Compound  Symmetry  System  Method  Remark  Result  observed
stannite Cu2CdSnSe4  I-42m  P substituting for Cu, 25% P  M08-HX  -  computed largest E_g near the Fermi energy 2.672 eV; computed E_gap (HOMO-LUMO) 2.672 eV  undoped Cu2CdSnSe4 (I-42m): band gap 0.98 eV
zinc-blende CdS  -  beryllium at the cadmium position (BeCd), 1 in 16  r²SCAN  -  computed largest E_g near the Fermi energy 1.654 eV; computed E_gap (HOMO-LUMO) 1.654 eV  undoped CdS (sphalerite, F-43m): band gap 2.42 eV (298 K)
Rb2InBiBr6  R3  -  DD-RSH-CAM  -  computed largest E_g near the Fermi energy 2.471 eV; computed E_gap (HOMO-LUMO) 2.471 eV  -
AlLa3O6  Cmc21  phosphorus at the oxygen position (PO) (site 3 of 4), 1 in 24  DD-RSH-CAM  doubtful  computed largest E_g near the Fermi energy 2.690 eV  -
Sr3VSi2O8  P-3m1  -  MS0  -  computed largest E_g near the Fermi energy 2.266 eV; computed E_gap (HOMO-LUMO) 2.266 eV  -
Ba2CdSe2F2  P-4m2  neutral Ba vacancy, 28-atom cell  HSE  doubtful: the moment doesn't fit the electron count, so bands are partly filled on this k-mesh  computed largest E_g near the Fermi energy 2.535 eV; computed E_gap (HOMO-LUMO) 0.000 eV; cell spin magnetic moment 1 μ_B; maximum site-projected spin moment 0.162 μ_B  -
SrHOI  C2/m  -  HSE  -  computed largest E_g near the Fermi energy 5.072 eV; computed E_gap (HOMO-LUMO) 5.072 eV  -
Mo3S2Se4  -  2D sheet  HSE  -  computed largest E_g near the Fermi energy 2.044 eV; computed E_gap (HOMO-LUMO) 2.044 eV  -
SnMg4SiO8  P3m1  -  evGW@r²SCAN  -  computed largest E_g near the Fermi energy 6.458 eV; computed E_gap (HOMO-LUMO) 6.458 eV  -
Ti2ZrO6  C2  neutral zirconium self-interstitial (Zr_i), 36-atom cell  DD-r²SCANH  -  computed largest E_g near the Fermi energy 4.297 eV; computed E_gap (HOMO-LUMO) 1.951 eV  -
petedunnite (ZnCaSi2O6)  C2/c  antimony at the silicon position (SbSi), 1 in 8  DD-r²SCANH  doubtful  computed largest E_g near the Fermi energy 3.415 eV  -
SnPb6Se4Te3  Cm  neutral antisite tellurium on the selenium sublattice (TeSe) (site 2 of 4), 42-atom cell  HISS  -  computed largest E_g near the Fermi energy 0.708 eV; computed E_gap (HOMO-LUMO) 0.708 eV  -
W2Se3Te  P1  sulfur at the selenium position (SSe) (site 5 of 6), 1 in 12  HSE06+D3(BJ)  -  computed largest E_g near the Fermi energy 1.104 eV; computed E_gap (HOMO-LUMO) 1.104 eV  -
ZrGe5N8  I-4  -  HSE  -  computed largest E_g near the Fermi energy 2.776 eV; computed E_gap (HOMO-LUMO) 2.776 eV  -
Au2MgO4  C2/c  -  HSE  -  computed largest E_g near the Fermi energy 2.952 eV; computed E_gap (HOMO-LUMO) 2.952 eV  -
Cd7Se3Te4  P1  -  r²SCAN  -  computed largest E_g near the Fermi energy 0.926 eV; computed E_gap (HOMO-LUMO) 0.926 eV  -
Al2O3  Pbcn  -  B1WC  -  computed largest E_g near the Fermi energy 7.144 eV; computed E_gap (HOMO-LUMO) 7.144 eV  Al2O3 (α, R-3c): band gap 8.8 eV (direct)
AlGa3B4N8  P3m1  silicon at the boron position (SiB) (site 2 of 4), 8.33% Si  vdW-DF-cx  -  computed largest E_g near the Fermi energy 2.800 eV; computed E_gap (HOMO-LUMO) 0.000 eV  -
Hg6SSe5  Cm  neutral selenium vacancy defect (VSe) (site 4 of 5), 24-atom cell  HSEsol  -  computed largest E_g near the Fermi energy 0.513 eV; computed E_gap (HOMO-LUMO) 0.513 eV  -
RhCs4O4  C2/m  phosphorus at the oxygen position (PO), 1 in 16  HSE  -  computed largest E_g near the Fermi energy 1.416 eV; computed E_gap (HOMO-LUMO) 1.416 eV; cell spin magnetic moment 9 μ_B; maximum site-projected spin moment 1.532 μ_B  -
Zn4CdMg2O7  Cm  neutral fluorine at an interstitial site (F_i), 28-atom cell  HSE12s  -  computed largest E_g near the Fermi energy 2.582 eV; computed E_gap (HOMO-LUMO) 0.446 eV; cell spin magnetic moment 1 μ_B; maximum site-projected spin moment 0.575 μ_B  -
RbCO2  Pbam  sulfur at the oxygen position (SO) (site 1 of 2), 1 in 16  HSE12s  -  computed largest E_g near the Fermi energy 3.857 eV; computed E_gap (HOMO-LUMO) 3.857 eV  -
CdCu2GeTe4  I-42m  -  HSE  doubtful  computed largest E_g near the Fermi energy 0.754 eV  -
Zn6MgO7  R3  neutral oxygen vacancy defect (VO) (site 2 of 3), 28-atom cell  HSE  -  computed largest E_g near the Fermi energy 3.096 eV; computed E_gap (HOMO-LUMO) 3.096 eV  -